{"compound": "CrP", "space_group": "P-6m2", "experimental value": "CrP (Pnma): volume = 12.47 Å³/atom (diffraction)", "method": "r2SCAN meta-GGA", "average volume per atom [A^3/atom]": 12}
{"compound": "trigonal Lu2CBr2", "space_group": "P-3m1", "method": "r2SCAN+rVV10", "enthalpy of formation [eV/atom]": -1.6}
{"compound": "CaPd2Al3", "space_group": "P6/mmm", "method": "r2SCAN meta-GGA", "nearest-neighbour Pd–Al distance [Å]": 2.61, "nearest-neighbour Ca–Pd distance [Å]": 3.15}
{"compound": "BaPbAl4O8", "space_group": "Imm2", "method": "r2SCAN meta-GGA", "calculated min. direct gap [eV]": 4.95, "calculated band-gap energy (incl. SOC) [eV]": 4.36}